DFT results

Crystal	Space group	System	Functional	Result	measured
AgHfMgZr	P4mm	-	DFT-PBEsol	lowest ω_opt(Γ) (< 0 if imaginary) 97.82 cm-1; reflectance at 589 nm 61.54 %; n at 589 nm 2.838; optical constant k at λ = 589 nm 3.846; n at 193 nm 1.177; optical constant k at λ = 193 nm 1.942	-
Mg5P4Sr	P-3m1	shear strain of +0.75% between the [11-20] and [0001] directions	DFT-PBEsol	energy difference ΔE with respect to the unstrained lattice 0.140 meV per atom; τ 0.287 GPa	-
AlCo2Ni	P4/mmm	-	DFT-r2SCAN	ΔHf -0.26 eV/atom	-
In8IrLa2	P4/mmm	under uniaxial strain of -2% in the [110] direction	DFT-r2SCAN	lattice constant a 4.701 Å; length of lattice vector c 12.48 Å; density 8.362 g/cm3; average distance from each atom to its closest neighbor 3.049 Å; shortest In nearest-neighbour distance 2.773 Å; distance from indium to the furthest atom in its first coordination sphere 3.383 Å	In8IrLa2 (P4/mmm): a = 4.703, c = 12.36 Å (powder X-ray diffraction of In-flux-grown crystals)